Calculated properties

Q: What does r2SCAN+D3(BJ) give for monoclinic benzene (C6H6) ((001)-plane biaxial strain: +3%, cell clamped out of plane) (remark: doubtful)?
A: The hole effective mass (harmonic mean over directions) is 2.777 m_0.

Q: What does DFT-PBEsol give for TaNi6Cd (P4/mmm)?
A: The DOS within ~0.2 eV of E_F is 0.843 states/eV per atom.

Q: What does PET-MAD-S 1.6 (machine-learned potential) give for SbSe4Te (No. 5) (remark: doubtful: it includes the strain energy of another functional's geometry)?
A: The heat of formation is -0.10 eV per atom.

Q: What does DFT (LDA) give for ordered Sn0.5Si0.5As (No. 122)?
A: The mean atomic volume is 23.2 A^3/atom.

Task: estimate the PBEsol+DMFT result for NPbScTi (No. 186).
Answer: calculated band gap 0.00 eV

Task: estimate the r2SCAN+D3(BJ) result for C12H12N2Te2 (P-1).
Answer: mean atomic volume 11.3 A^3/atom
When C12H12N2Te2 (P-1) is measured, the volume is 11.63 Å³/atom (93 K, diffraction).

Q: What does DFT-PBEsol give for S2SeSn7Te4 (No. 160)?
A: The heat of formation is -0.35 eV per atom.

Task: estimate the DFT-PBEsol result for Al2LuPd5 (No. 139).
Answer: mean atomic volume 15.1 A^3/atom

Task: estimate the DFT-r2SCAN result for Al4Pd5Y (No. 123) (under uniaxial strain of +0.75% in the [100] direction) (remark: doubtful: the k-mesh, or the interpolation on it, may be too coarse).
Answer: mean strain normal to the load axis -0.261 %

Q: What does DFT-PBEsol give for P2Rh2Y (No. 129) (under uniaxial strain of +1% in the [001] direction)?
A: The mean atomic volume is 15.7 A^3/atom.

Q: What does PBEsol+SOC give for Mg2MnO6W (No. 14) ((001)-layered antiferromagnetic order) (remark: doubtful: it includes the strain energy of another functional's geometry)?
A: The energy referenced to the solution from a ferromagnetic initial guess is -17.54 meV per Mn atom.

Task: estimate the DFT-HSE06 result for VRe (Imma).
Answer: heat of formation -0.49 eV per atom

Q: What does r2SCAN+D3(BJ) give for HfSn2PtS8 (P2/m) (on the lattice of HfSn2PtSe8)?
A: The mean nearest-neighbour distance is 2.496 angstrom and the mean S-site bond distance (CN = 3) is 2.563 angstrom.

Task: estimate the DFT-HSE06 result for Au2CoSn (No. 216) (remark: doubtful: it includes the strain energy of another functional's geometry).
Answer: total energy with respect to the P4/mmm structure -106.2 meV/atom

Task: estimate the r2SCAN+rVV10 result for FeO4Sb (No. 109).
Answer: maximum site-projected spin moment 4.020 μ_B

Task: estimate the PET-OMAD-S (machine-learned potential) result for Ga3In3P2Sb4 (No. 8) (remark: without LO-TO splitting).
Answer: highest-frequency Γ mode without LO–TO splitting 304 cm⁻¹

Task: estimate the DFT-PBEsol result for Fe4Co2PdNi (P4mm).
Answer: length of lattice vector a 2.673 angstrom, c lattice constant 12.93 angstrom, ρ 9.104 g/cm³, mean nearest-neighbour distance 2.456 angstrom, shortest bond length from Co to its first coordination sphere 2.387 angstrom and longest Co bond length in the first coordination shell 2.933 angstrom

Q: What does DFT-HSE06 give for BiNaS2 (No. 6)?
A: The ρ is 5.089 g/cm³ and the mean nearest-neighbour distance is 2.743 angstrom.

Q: What does DFT-HSE06 give for TiSiO4 (Cmmm)?
A: The calculated minimum direct band gap is 2.695 eV.

Task: estimate the PBEsol+SOC result for NbMo2Se2Te4 (P3m1).
Answer: DOS within ~0.2 eV of E_F 0.522 states/eV per atom

Task: estimate the SCAN result for InAlPAs (Pmm2).
Answer: calculated band gap 1.44 eV

Task: estimate the DFT-PBEsol result for Ba2Li4S5SeSn2Te2 (No. 8).
Answer: effective mass of electrons 0.47 m_0

Q: What does optPBE-vdW give for C4N5Te3 (P-1)?
A: The mean atomic volume is 17.4 A^3/atom.

Task: estimate the DFT-PBEsol result for LaMnP2 (R-3m).
Answer: calculated band gap 0.00 eV